DFT results

DFT-PBEsol predicts that ThPb3 intermetallic (Pm-3m, #221) has an ω_ln including spin–orbit interaction of 6.9 meV, a London penetration depth λ_L in the clean limit, including SOC of 58 nm, a clean-limit coherence length with SOC of 122 nm, a spread of SC gap Δ(k) over the FS (w/ SOC) of 24 % and a product λ⟨ω²⟩ of EPC constant and mean square phonon frequency (SOC included) of 51 meV².
r2SCAN+rVV10 predicts that BiOS2Sb (P4/nmm, #129) has a CBM effective mass of 0.17 m₀.
DFT-HSE06 gives B3Ba2BrS6 (P-1, #2) a computed minimum direct energy gap of 3.78 eV, a density ρ of 3.03 g/cm3 and an E_hull (compound itself excluded from the hull) of 30 meV atom⁻¹.
r2SCAN+rVV10 predicts that rock salt SbSc (wavelength: 633, thickness: 10) has a smallest eigenvalue of the plasma frequency tensor of 2.72 eV, a reflectivity at 633 nm of 45 %, a negative of the ratio of the real to the imaginary part of the permittivity at 633 nm of 0.00, a CIE 1976 lightness (L*) of 72, an a* of 1 and a CIE b* of 0.00.
r2SCAN, from the optical spectrum gives SrMgPd intermetallic (P4/nmm, #129) a free-carrier plasma energy of 3.96 eV.
DFT-r2SCAN gives Heusler Co2MnGa (Fm-3m) a magnetic moment of 1.1 μB per atom. When it is measured, the saturation moment per atom is 1.012 μB (L21 full Heusler (Cu2MnAl type), magnetometry).
r2SCAN, static, by perturbation theory predicts that the sodium lead fluoride NaPbF3 (R3c, #161) has a powder d_eff in the static limit of 1.53 pm/V and a directional maximum of static d_SHG for like polarizations of 2.75 pm/V.
r2SCAN+rVV10 gives the hafnium zirconium chloride HfZrCl2 (R3m, #160) a magnetic moment of 0.0 μB per atom.